Calculations on GaAl4As2Bi3 (I-4m2) (cell parameters taken from GaAl4As2Sb3) with TPSS yield a calculated band gap of 0.3 eV.
With r2SCAN, we obtain for HfTi3C2N2 (Pmmm) a calculated band gap of 0.0 eV.
Calculations on tetradymite-type Sb2SeTe2 (R-3m) (+6.75% shear strain between [1-100] and [0001]) with HSE06+D3(BJ) (remark: doubtful: the gap is so narrow that the bands may be crossed or inverted) yield a calculated band gap of 0.0 eV. Measurements on unstrained Sb2SeTe2 (R-3m) find a band gap of 0.34 eV (296 K, optical transmission).
With PBEsol, we obtain for zinc-blende GaAs (F-43m) (uniaxial strain ε = +1.5% along [001]) a calculated band gap of 0.3 eV. As measured, unstrained GaAs (zincblende, F-43m) has a band gap of 1.42 eV (297 K, earlier measurement quoted from literature).
With PBEsol, we obtain for Ti2SSeTe2 (P3m1) a calculated band gap of 0.0 eV.
Calculations on MgZrIrAl (F-43m) with TM yield a calculated band gap of 1.0 eV.
With PBEsol, we obtain for TaRu5Si4 (P4/mmm) a calculated band gap of 0.0 eV.
With DD-r²SCANH, we obtain for K2AcLaSe4 (P2/m) (cell parameters taken from K2AcLaS4) a calculated band gap of 3.6 eV.
Calculations on LaLuY2O6 (Pm) (+1% uniaxial strain along [100]) with PBEsol yield a calculated band gap of 3.9 eV.
With HSE06, we obtain for Na2ThBr2I4 (C2/m) a calculated band gap of 4.2 eV.
With HSE06, we obtain for ordered CdSe0.2Te0.8 (R3m) ((0001) in-plane biaxial strain of -1%) a calculated band gap of 1.2 eV. Measurements on unstrained CdSe0.2Te0.8 (alloy, F-43m) find a band gap of 1.43 eV (photoluminescence).
With TASK, we obtain for MgHfSiO5 (Cc) (cell parameters taken from MgTiSiO5) a calculated band gap of 6.7 eV.
Calculations on W3VC4 (Pmm2) with PBEsol yield a calculated band gap of 0.0 eV.
With optB88-vdW, we obtain for Pd4Au (C2/m) a calculated band gap of 0.0 eV.
Calculations on K2SnTeO6 (R3) with r²SCAN+D3(BJ) yield a calculated band gap of 3.3 eV.
Calculations on K2CdGeS4 (I-4) (on the lattice of K2CdGeSe4) with rMS-RPBEl yield a calculated band gap of 2.3 eV.
With r²SCAN+SOC, we obtain for CdSn2Se2Te (P3m1) a calculated band gap of 0.0 eV.
Calculations on AlB2-type CrB2 (P6/mmm) (+2.25% shear strain between [1-100] and [11-20]) with LAK yield a calculated band gap of 0.0 eV. In experiments on unstrained CrB2 (P6/mmm), the band gap is 0 eV (a metal, no gap).
With r2SCAN, we obtain for thenardite-type Cd2SiO4 a calculated band gap of 2.2 eV.
Calculations on WOF3 (Cmcm) with HISS+SOC yield a calculated band gap of 0.0 eV.
With DD-r²SCANH, we obtain for MgCd5Te6 (P3m1) a calculated band gap of 2.1 eV.
Calculations on GaN (Cmc21) with HSE06 yield a calculated band gap of 3.2 eV. In the lab, GaN (hexagonal) shows a band gap of 3.4 eV (298 K, direct, approximate).
Calculations on rock-salt InN (uniaxial strain ε = +1% along [111]) with HISS yield a calculated band gap of 1.9 eV. Measurements on unstrained InN (phase not stated) find a band gap of 0.7 eV (approximate, revised value).
Calculations on ScBi2SbS6 (P1) (uniaxial strain ε = -1.2% along [001]) with HSE06 yield a calculated band gap of 2.3 eV.